Simulation summary

ScRuCo₂C (P4/mmm) was studied in HISS, where its theoretical band gap equals 0.00 eV. Ca4Pd4MgZn (C2/m) was studied in PET-OMat-S (machine-learned potential), where its formation energy from the elements equals -0.68 eV/atom. Within HISS, FePtRhGe (F-43m) is found to have a N(E) within ~0.2 eV of EF of 0.651 states/eV per atom, a spin polarization around the Fermi energy of -50.90 % and a largest local magnetic moment (spin contribution) of 3.618 μB. MgZn₅S₃Se₃ (P3m1) (under biaxial strain of -1.2% in the (0001) plane) was studied in DFT-PBEsol (remark: without LO-TO splitting), where its ω_max(Γ) equals 368 1/cm. Within HSEsol, Sc₄HfTiIr₆ (C2/m) (under biaxial strain of -1% in the (100) plane) is found to have a theoretical band gap of 0.00 eV. Within AM05, MoMn2Al (Fm-3m) is found to have a N(E) within ~0.2 eV of EF of 0.817 states/eV per atom, an average Fermi velocity of 2.449 10⁵ m/s, a spin polarization around the Fermi energy of -65.26 % and a largest local magnetic moment (spin contribution) of 0.628 μB. PbF₂ (Fm-3m) was studied in DFT-PBEsol, where its atomic volume equals 17.1 A^3/atom. Experimentally, it has a volume of 18.02 Å³/atom (diffraction). Within HSE12s, In4GaAs5 (Imm2) (-2% uniaxial strain along [100]) is found to have a theoretical band gap of 0.52 eV. As measured, Ga0.2In0.8As (alloy, F-43m) has a band gap of 0.51 eV (film, 300 K, direct, epitaxial single crystal on (100) GaAs, n = 1e17 to 1e18 cm-3, electroreflectance). Within DFT-PBEsol, SiO2 (Cc) is found to have a theoretical minimum direct band gap of 5.602 eV. In the lab, SiO2 (P42/mnm) shows an optical gap of 8.75 eV (single crystal, 290 K, optical absorption threshold). NaAgPtCl₆ (P312) was studied in r2SCAN+rVV10, where its atomic volume equals 24.4 A^3/atom. Ti₃C₂Ga MAX phase was studied in PET-OMAD-S (machine-learned potential), where its atomic volume equals 12.2 A^3/atom. BaCaSe2O6 (R-3) was studied in DFT-PBEsol, where its wavenumber of the lowest-lying optical phonon at the Brillouin zone centre (negative if imaginary) equals 72.88 1/cm, its one-third of the trace of the high-frequency dielectric tensor equals 3.388, its static refractive index n(0) averaged over directions equals 1.841 and its ne − no equals -0.155. Within DFT-HSE06, Ga₃P₂As (Pmm2) (at the lattice parameters of In₃P₂As) is found to have a theoretical band gap of 0.35 eV. Within DFT-PBEsol, IrPd₇ (Fm-3m) is found to have an arithmetic mean of the Voigt and Reuss shear moduli of 74.01 GPa, a Young's modulus (Voigt–Reuss–Hill average) of 200.3 GPa, an elastic stiffness coefficient c11 of 285.6 GPa, an elastic stiffness coefficient c12 of 198.6 GPa, an elastic stiffness coefficient c44 of 105.7 GPa and a Poisson's ratio (Voigt–Reuss–Hill average) of 0.353. Rb₂HgGeSe₄ (I-42m) was studied in DFT-r2SCAN, where its wavenumber of the lowest-lying optical phonon at the Brillouin zone centre (negative if imaginary) equals 34.42 1/cm, its one-third of the trace of the high-frequency dielectric tensor equals 5.254, its static refractive index n(0) averaged over directions equals 2.292 and its ne − no equals 0.447. Ta₂GeC (R3m) was studied in DFT-r2SCAN, where its N(E) within ~0.2 eV of EF equals 0.267 states/eV per atom and its average Fermi velocity equals 6.195 10⁵ m/s. Ag₅InF₈ (C2/m) was studied in PET-MAD-S 1.6 (machine-learned potential), where its atomic volume equals 15.6 A^3/atom. Within DFT (LDA), Sc₃O (R-3c) is found to have a formation energy from the elements of -1.69 eV/atom. Within optB88-vdW, ScHfAuZn (P4mm) (remark: doubtful) is found to have a N(E) within ~0.2 eV of EF of 0.909 states/eV per atom and an average Fermi velocity of 2.581 10⁵ m/s. Ca4GeTe5 (I4) was studied in DFT-r2SCAN, where its formation energy from the elements equals -1.51 eV/atom. Within vdW-DF2, TiF (R-3m) (under biaxial strain of +2% in the (0001) plane, other dimensions fixed) (remark: doubtful: the average over energy may be far from the value at the Fermi level itself, and can even change the other way) is found to have a N(E) within ~0.2 eV of EF of 0.417 states/eV per atom and an average Fermi velocity of 1.131 10⁵ m/s. Os2O5 (C2/m) was studied in HSE03, where its theoretical band gap equals 0.00 eV. Within DFT-r2SCAN, Ca₂HFCl₂ (P-4m2) is found to have a wavenumber of the lowest-lying optical phonon at the Brillouin zone centre (negative if imaginary) of 143.5 1/cm, a one-third of the trace of the high-frequency dielectric tensor of 3.200, a static refractive index n(0) averaged over directions of 1.789 and a ne − no of -0.001. CrHfAs₂ (P-3m1) was studied in DFT-r2SCAN, where its unit-cell parameter a equals 3.708 Å, its cell parameter along the c axis equals 6.210 Å, its crystal density equals 8.541 g/cm³ and its average distance from each atom to its closest neighbor equals 2.609 Å.